When hexagonal Y6Ni2Pt in P-62m, No. 189 is calculated with r2SCAN, the shear modulus is 12 GPa and the Young's modulus is 34 GPa. We ran r²SCAN+rVV10 on orthorhombic La3AlTe6 in Cmc21, No. 36 and found that its shear modulus is 18 GPa and its Young's modulus is 47 GPa. When Fe48CuSn15 in Fmm2 is calculated with r2SCAN, the formation energy is 0.1 eV/atom. When Ta4MoMn in P4/mmm is calculated with r2SCAN, the volume is 16 Å³/atom. When a neutral zinc vacancy defect in rhombohedral ZnInAsSe in R3m, No. 160 (Zn-rich conditions) is calculated with r²SCAN+rVV10, the formation energy is 2.4 eV. When triclinic ferrous molybdate in P-1, No. 2 is calculated with r²SCAN+rVV10 (remark: the magnetic order is undecided), the largest atomic moment is 3.44 μB and the magnetisation is 0.59 T. We ran r2SCAN on orthorhombic Pd4Cu5 in Immm, No. 71 and found that its density is 10.47 g/cm³, its energy above competing phases is 30 meV/atom, its cohesive energy is 4.08 eV/atom and its states at Fermi level is 0.37 per eV per atom. When the D022 tantalum trialuminide (112) surface is calculated with r2SCAN, the surface energy is 1.8 J/m2. When orthorhombic hafnium(IV) oxide in Pbcn, No. 60 is calculated with r2SCAN, the shear modulus is 83 GPa and the Young's modulus is 217 GPa. As measured, HfO2 (P21/c) has a shear modulus of 109.2 GPa (powder, sonic resonance at room temperature). As measured, HfO2 (monoclinic, P21/c) has a Young's modulus of 246 GPa (ceramic, 298 K). We ran r²SCAN+rVV10 on monoclinic MoAl31Bi16Sb16 in C2, No. 5 and found that its density is 5.29 g/cm³, its energy above competing phases is 89 meV/atom and its cohesive energy is 3.30 eV/atom. We ran DD-RSH-CAM with spin-orbit coupling on CdSiN2 in Pna21 and found that its calculated band gap is 3.3 eV. We ran r2SCAN on RbNaPbO3 in C2/c and found that its formation energy is -1.4 eV/atom.